Calculated properties

Crystal  Space group  Case  lab value  Theory  V/N [Å³ per atom]
LiCo2GaO4  C2/m  -  -  PBEsol  9
ordered Hg0.5Zn0.5S0.75Se0.25  P3m1  +2.4% (11-20) biaxial strain  -  Stillinger-Weber (force field)  24
IrNi3GeSi3  Pm  -  -  PET-OMat-S (machine-learned potential)  13
HfWN2  P-6m2  +3% biaxial strain in the (0001) plane  -  r2SCAN  11
Li6ZnO4  P4_2/nmc  +1% (001) biaxial strain  -  rigid-ion Morse (force field)  9
MgBe2P2  P-3m1  -  -  revPBE  15
Ba2SnTiO6  Fm-3m  at 3 GPa  -  PBEsol  13
VMnB4  Pmmm  +2.4% biaxial strain in the (100) plane  -  MACE-MPA-0 (machine-learned potential)  8
tungsten(IV) sulfide  P6_3/mmc  +0.5% (0001) biaxial strain  unstrained WS2 (P63/mmc): volume 17.68 Å³/atom (diffraction)  PBE+D3(BJ)  18
Ge3Si  C2/m  -  -  GFN1-xTB (tight binding)  24
Cd2MgS2Se  P3m1  -  -  PBE+D3(BJ)  25
fluorite-type CoSi2  Fm-3m  -  volume 12.87 Å³/atom (diffraction)  PBE  13
NaTiNBr  R3m  +3% (0001) biaxial strain  -  AM05  17
AgSe  F-43m  -  -  PET-MAD-S 1.6 (machine-learned potential)  26
MoSiC2  R3m  +1.2% (10-10) biaxial strain  -  PBE  12
Pb2ZrTiO6  P4mm  -  -  CHGNet 0.3.0+D3(BJ) (machine-learned potential)  14